Simulation summary

With GFN1-xTB (tight binding), we obtain for Cu2ZnI2Cl2 (Cmm2) a polycrystalline longitudinal elastic wave velocity v_l of 3.289 km s⁻¹, a v_t (polycrystal) of 1.660 km s⁻¹ and a θ_D from elastic constants of 182.8 K.
Calculations on Cd3S2Se (Immm, #71) with rVV10 yield an average volume per atom of 22.1 A^3/atom.
With r²SCAN, we obtain for intermetallic TiIn (Pmma, #51) a θ_D from elastic constants of 328.9 K.
Calculations on Li2RbPSe4 (I-42m, #121) with PET-OMat-S (machine-learned potential) yield a bulk modulus B of 23 GPa.
Calculations on hafnium zinc nitride (Hf2ZnN) (R-3m, #166) with vdW-DF-C09 yield an E_f of -1.22 eV/atom.
In experiments on unstrained ZnS (F-43m), the highest zone-centre phonon is 278 cm⁻¹ (at 16 K, by Raman scattering). Calculations on ZnS (P3m1) (+2.4% biaxial strain in the (0001) plane, other dimensions held) with GGA-PBEsol (remark: without LO-TO splitting) yield a highest phonon wavenumber at q = 0 (without LO–TO splitting) of 323 1/cm.
With HISS, we obtain for Y6SnSiC2 (Fm-3m, #225) a density of states N(E) averaged over approximately E_F ± 0.4 eV of 0.366 states/eV per atom.
Calculations on rubidium silver telluride (RbAg3Te2) (P-3m1, #164) with PBEsol+D3(BJ)+SOC yield a conduction-band effective mass of 0.58 m_e.
Calculations on Rb4CsH5 (R-3m) with PET-MAD-S 1.6 (machine-learned potential) yield a VRH shear modulus G of 9.14 GPa, an E_VRH of 21.78 GPa, a C11 of 23.10 GPa, a C12 of 4.55 GPa, a C13 of 7.56 GPa and a C33 of 20.35 GPa.
With HSE, we obtain for W2Nb2S4Te3Se (Pm, #6) (remark: doubtful: it includes the strain energy of another functional's geometry) an alloy formation enthalpy from the R3m parent compounds WNbS2Se2 and WNbS2Te2 of -5.906 meV/atom.
Calculations on In4Al2PSb5 (P3m1, #156) (biaxially strained by +3% in the (0001) plane, cell otherwise fixed) with r²SCAN yield a mean distance to the closest neighbouring atom of 2.748 Å, a minimum distance from In to its nearest neighbors of 2.595 Å and a maximum first-shell In–neighbour separation r_max of 2.877 Å.
With MS1, we obtain for intermetallic Y2ZnFe3 (R-3m, #166) a magnetization M of 0.83 μ_B/atom.
With r²SCAN, we obtain for cadmium zinc telluride (CdZnTe2) (R3m, #160) ([1-100], [0001] shear strain component = +6.75%) a mean distance to the closest neighbouring atom of 2.695 Å, a minimum distance from Te to its nearest neighbors of 2.647 Å and a maximum first-shell Te–neighbour separation r_max of 2.830 Å.
Calculations on Sr4P2BrI (R-3m) with PET-OMat-S (machine-learned potential) yield a lowest optical-branch frequency at the BZ center (negative for an imaginary mode) of 33.70 1/cm.
With r²SCAN, we obtain for CaGeO3 perovskite (Pnma, #62) ((100) in-plane biaxial strain of -2.25%) a calculated E_g^dir of 3.350 eV.
Calculations on zirconium titanium hafnium oxide (ZrTi2HfO8) (Cmmm, #65) with TM yield a calculated E_g^dir of 2.428 eV.